Simulation summary

[HSE] ZrS2 (P-3m1), at 3 GPa: calculated direct gap Eg,dir = 2.047 eV
[PW91] ScTiO3 (R-3c), on the lattice of ScYO3: magnetic moment = 0.2 μB/atom
[r²SCAN] tetragonal Pb3MgO4 (P4/mmm): lowest Γ-point phonon frequency excluding acoustic modes (imaginary reported as negative) = -353.3 cm-1
[r²SCAN] 8H-ZnS (P63mc): calculated direct gap Eg,dir = 2.737 eV; vs measured: band gap = 3.83 eV (8H)
[r²SCAN] Gd2Au2GaP (P-6m2), at 8 GPa: N(EF) = 0.508 states/eV per atom, spin polarization P close to the Fermi level = 38.20 %, maximum site-projected spin moment = 7.100 Bohr magnetons
[LDA] B2 CoFe (Pm-3m): average DOS within approximately ±0.2 eV of the Fermi level = 0.835 states/eV per atom, ⟨vF⟩ = 3.083 10⁵ m/s, spin polarization P close to the Fermi level = -68.46 %, maximum site-projected spin moment = 2.565 Bohr magnetons; vs measured: ordered moment = 3.05 μB (ordered CsCl type, for Fe, approximate)
[PET-MAD-S 1.6+D3(BJ) (machine-learned potential)] orthorhombic TaNbBi2 (Imm2): bulk modulus = 125 GPa
[LDA] rhombohedral Ni2Al5 (R-3m), +0.8% (0001) biaxial strain: volume = 14 A^3/atom
[PET-OMAD-S (machine-learned potential)] MoSi2-type TaNi2, at 6 gigapascals: volume = 12 A^3/atom; vs measured: TaNi2 (I4/mmm) at ambient pressure: volume = 13.23 Å³/atom (diffraction)
[GFN1-xTB (tight binding)] β-gallium nitride, [111] axis strained by +1.5%, remaining dimensions unchanged: lowest Γ-point phonon frequency excluding acoustic modes (imaginary reported as negative) = 394.5 cm-1
[PET-OMat-S (machine-learned potential)] rhombohedral CaPbPt3O8 (R3m), +1.5% strain applied along the [11-20] axis: volume = 14 A^3/atom
[optB88-vdW] PdNiSi (P3m1), +0.5% uniaxial strain along [1-100] (remark: doubtful: it relaxed to a cell whose proportions differ from the given one's by over 8%): volume = 14 A^3/atom
[GGA-PBE] monoclinic Li4ScNbN4 (P2/m): harmonic mean of the directional hole effective masses = 0.482 m₀
[LDA] CaCeCuO4 (Aem2), +1% biaxial strain in the (001) plane: a-axis lattice constant = 5.518 Å, lattice constant b = 5.141 Å, unit-cell edge length c = 11.90 Å, volumetric mass density = 6.056 g/cm³, average distance from each atom to its closest neighbor = 2.036 Å, d_min(Ca–first shell) = 2.202 Å
[r²SCAN] Mg4HfSiO8 (F-43m): bulk modulus = 163 GPa
[GGA-PBE] orthorhombic Zr3TiSe8 (Pmm2) (remark: doubtful: the gap is so narrow that the bands may be inverted): conduction-band effective mass = 1.17 m₀
[PBE+D3] trigonal SnSe2 (tin diselenide) (P-3m1), in the SnS2 lattice: calculated energy gap = 0.3 eV; vs measured: unstrained SnSe2 (1T layered hexagonal (trigonal), P-3m1): band gap = 1.0 eV (optical absorption)
[LDA] AlB2-type lutetium diboride, -0.5% (0001) biaxial strain: average DOS within approximately ±0.2 eV of the Fermi level = 0.300 states/eV per atom, ⟨vF⟩ = 6.759 10⁵ m/s
[GGA-PBE] Hf2Nb3N5 (R-3m), at 5 GPa: average DOS within approximately ±0.2 eV of the Fermi level = 0.394 states/eV per atom
[PET-MAD-S 1.6 (machine-learned potential)] monoclinic Hf3Ti5Si8 (Pm) (remark: without LO-TO splitting): highest phonon wavenumber at q = 0 (without LO–TO splitting) = 439 cm-1
[Stillinger-Weber (force field)] Zn2SeTe (P-4m2): lowest Γ-point phonon frequency excluding acoustic modes (imaginary reported as negative) = 107.7 cm-1
[PBEsol+SOC] TiBr2 (titanium dibromide), isolated sheet, uniaxial ε = +1.2% along the shortest lattice translation: calculated direct gap Eg,dir = 0.328 eV
[GGA-PBEsol] wurtzite cadmium selenide (P6_3mc), strained +0.75% in shear between [11-20] and [1-100]: strain energy per atom = 0.065 meV per atom, stress in shear = 0.101 GPa
[GGA-PBEsol] PbSnO3 (Imma): harmonic mean of the directional hole effective masses = 1.549 m₀